Task: estimate the WC result for ordered Ga0.5Al0.5P (P-4m2, no. 115) (uniaxially strained by +1.5% along [100]).
Answer: cell volume per atom 20 Å³ per atom

Task: estimate the PBEsol result for Cd2RuSc (Fm-3m, no. 225).
Answer: D(E) averaged from about 0.2 eV below to about 0.2 eV above E_F 1.123 states/eV per atom and average band velocity magnitude at E_F 3.166 10⁵ m/s

Task: estimate the vdW-DF2 result for NbSSe (P-6m2) (remark: doubtful).
Answer: D(E) averaged from about 0.4 eV below to about 0.4 eV above E_F 0.717 states/eV per atom

Task: estimate the RPBE result for an atomically thin sheet of Hf3S5Se (biaxial in-plane strain ε = -0.75%).
Answer: hole effective mass (harmonic mean over directions) 0.262 m_0, strain-induced change in total energy 1.705 meV per atom and avg. in-plane σ_2D (tension > 0) -0.690 N/m

Q: What does LDA give for an atomically thin sheet of PtSe4Sn?
A: The electron affinity (EA) is 4.9 eV.

Q: What does HSE06@PBE give for Zr3Ge3N8 (R3)?
A: The theoretical lowest direct band-gap energy E_dir is 2.368 eV.

When KLiSe (P4/nmm) is measured, the volume is 24.62 Å³/atom (diffraction).
Q: What does r2SCAN+D3(BJ) give for KLiSe (P4/nmm, no. 129)?
A: The cell volume per atom is 24 Å³ per atom.

Q: What does WC give for In2AlP2As (Imm2)?
A: The theoretical lowest direct band-gap energy E_dir is 0.929 eV.

Task: estimate the LDA result for SrBaRu2O6 (P4/mmm).
Answer: spin polarisation near the Fermi level 7.66 %

Q: What does PBE give for Ca2In2O5 (C2/c)?
A: The electron effective mass m* is 0.23 m_0.

Task: estimate the rev-vdW-DF2 result for C3PbSi3Sn (P3m1, no. 156) (uniaxially strained by +1.5% along [11-20]).
Answer: stress along the uniaxial loading direction (positive for tension) 2.903 GPa

Q: What does PBEsol give for ordered Hf0.5Zr0.5Mo2 (F-43m, no. 216)?
A: The cell volume per atom is 18 Å³ per atom.